{"formula": "Si2CGe", "sg": "No. 160", "xc": "LDA", "remark": "doubtful", "average DOS within approximately ±0.4 eV of the Fermi level [states/eV per atom]": 0.261}
{"formula": "A15 niobium-germanium", "case": "neutral germanium vacancy defect, 32-atom cell", "xc": "SCAN", "average DOS within approximately ±0.4 eV of the Fermi level [states/eV per atom]": 1.020}
{"formula": "GeSe2 (germanium diselenide)", "sg": "No. 43", "case": "(0 1 0) facet, 9.7 Å film", "xc": "PBE+D3", "electron affinity (EA) [eV]": 4.45}
{"formula": "RhPt (1 1 0) surface", "sg": "No. 123", "case": "7.7 Å film", "xc": "PBE", "remark": "doubtful: it includes the strain energy of another functional's geometry", "surface energy σ [J/m^2]": 2.14}
{"formula": "Nb3MoO8", "case": "isolated sheet", "xc": "PBEsol", "vacuum work function [eV]": 7.28}
{"formula": "GaAl6P7", "sg": "No. 8", "case": "cadmium on the aluminum site (site 3 of 6), 1 in 18", "xc": "PBEsol", "remark": "doubtful", "ΔE_sub [eV]": 1.96}
{"formula": "ordered Ta0.5Nb0.5ReSi4", "sg": "No. 2", "xc": "PBEsol", "remark": "doubtful: it includes the strain energy of another functional's geometry", "formation energy referenced to the C2/m phases of NbReSi4 and TaReSi4 [meV per atom]": -0.183}
{"formula": "AlB2-type lutetium diboride (11-20) surface", "case": "8.0 Å film", "xc": "r2SCAN", "⟨dNN⟩ [Å]": 2.025, "film thickness t from the outermost nuclear positions [Å]": 6.758, "separation of the closest pair of atoms [Å]": 1.641}
{"formula": "TiGeO4", "sg": "No. 65", "xc": "r2SCAN", "lattice constant a [Å]": 6.389, "b-axis length [Å]": 6.425, "cell length c [Å]": 2.902, "mass density [g cm⁻³]": 5.143, "⟨dNN⟩ [Å]": 1.909, "separation of the closest pair of atoms [Å]": 1.897}
{"formula": "ordered Al0.5In0.5As0.25Sb0.75", "sg": "No. 38", "xc": "PBEsol", "mean atomic volume [Å³/atom]": 30.1}
{"formula": "Te (tellurium)", "sg": "No. 221", "case": "(0 0 1) facet, 12.8 Å film", "xc": "PBEsol", "vacuum work function [eV]": 4.83, "experimental value": "Te (P3121): work function 4.7 eV (contact potential)"}
{"formula": "LaCuOS (lanthanum copper oxysulfide)", "sg": "No. 129", "case": "(1 0 0) facet, 4.0 Å film", "xc": "PBE+D3(BJ)", "IP [eV]": 4.29}
{"formula": "ordered Al0.25Ga0.75P0.75As0.25", "sg": "No. 38", "xc": "PBE", "calculated energy band gap [eV]": 1.35}
{"formula": "wurtzite copper(I) chloride (11-20) surface", "sg": "No. 186", "case": "7.7 Å film", "xc": "LDA", "remark": "doubtful: it includes the strain energy of another functional's geometry", "surface energy σ [J/m^2]": 0.19}
{"formula": "L11 CoPt (11-20) surface", "sg": "No. 166", "case": "9.3 Å film", "xc": "CHGNet 0.3.0 (machine-learned potential)", "surface energy σ [J/m^2]": 1.32}
{"formula": "rock-salt sodium bromide (0 0 1) surface", "sg": "No. 225", "case": "11.9 Å film", "xc": "LDA", "electron affinity (EA) [eV]": 2.58, "experimental value": "NaBr (Fm-3m): electron affinity 0.4 eV (experimental parameter quoted from the review by Poole et al.)"}
{"formula": "Ge5Si", "sg": "Imm2", "case": "(100) surface, 4.0 Å film, hydrogen-capped", "xc": "LDA", "IP [eV]": 4.64}
{"formula": "bcc chromium", "xc": "RPBE", "remark": "doubtful", "average DOS within approximately ±0.2 eV of the Fermi level [states/eV per atom]": 0.696, "average vF [10⁵ m/s]": 5.164}
{"formula": "Sn2STe", "sg": "R-3m", "case": "(11-20) surface, 8.5 Å film", "xc": "r2SCAN", "remark": "doubtful: it includes the strain energy of another functional's geometry", "surface energy σ [J/m^2]": 0.15}
{"formula": "Sb2Se3", "sg": "Pnma", "case": "sheet, 1 layer", "xc": "PBE+D3(BJ)", "IP [eV]": 5.16, "experimental value": "Sb2Se3 (orthorhombic, Pbnm setting, Pnma): ionisation energy 5.13 eV ((100) face, XPS valence band edge and secondary electron cut-off)"}
{"formula": "HfSSe", "sg": "No. 156", "case": "isolated sheet, 3 layers", "xc": "PBE+D3(BJ)", "energy of cleavage [J/m^2]": 0.44}
{"formula": "1T'-molybdenum ditelluride", "case": "isolated sheet, 2 layers", "xc": "r2SCAN+rVV10", "average DOS within approximately ±0.2 eV of the Fermi level [states/eV per atom]": 0.263}
{"formula": "ordered Si0.5Ge0.25Sn0.25 (11-20) surface", "sg": "No. 156", "case": "4.1 Å film, hydrogen-capped", "xc": "HSEsol", "electron affinity (EA) [eV]": 2.74}
{"formula": "HfNbCN (1 1 0) surface", "sg": "No. 123", "case": "4.5 Å film", "xc": "PBE", "surface energy σ [J/m^2]": 1.52}
{"formula": "PtTe", "sg": "R-3m", "xc": "PBE", "average DOS within approximately ±0.4 eV of the Fermi level [states/eV per atom]": 0.461}
{"formula": "MoSeTe", "sg": "P-3m1", "case": "sheet, 2 layers", "xc": "HSE06@PBE", "electron affinity (EA) [eV]": 4.05}
{"formula": "VWSi4 (1 1 0) surface", "sg": "No. 12", "case": "5.9 Å film", "xc": "PBEsol", "vacuum work function [eV]": 4.94}
{"formula": "ordered InTe0.5Se0.5", "sg": "No. 160", "case": "isolated sheet, 1 layer", "xc": "r2SCAN+D3(BJ)", "remark": "doubtful", "IP [eV]": 5.91}
{"formula": "HfSc3Ga2Al2", "sg": "No. 12", "xc": "MACE-MPA-0 (machine-learned potential)", "mean atomic volume [Å³/atom]": 18.8}
{"formula": "W (tungsten)", "sg": "No. 229", "xc": "vdW-DF-cx", "average DOS within approximately ±0.2 eV of the Fermi level [states/eV per atom]": 0.464, "average vF [10⁵ m/s]": 8.265}
{"formula": "hexagonal-diamond Ge", "sg": "P63/mmc", "case": "Si substituting for Ge, 1 in 36", "xc": "r2SCAN", "remark": "doubtful: it includes the strain energy of another functional's geometry", "ΔE_sub [eV]": 0.07}
{"formula": "LiPd2Cu", "sg": "Fm-3m", "xc": "PBEsol", "remark": "doubtful", "average DOS within approximately ±0.2 eV of the Fermi level [states/eV per atom]": 0.443, "average vF [10⁵ m/s]": 2.700}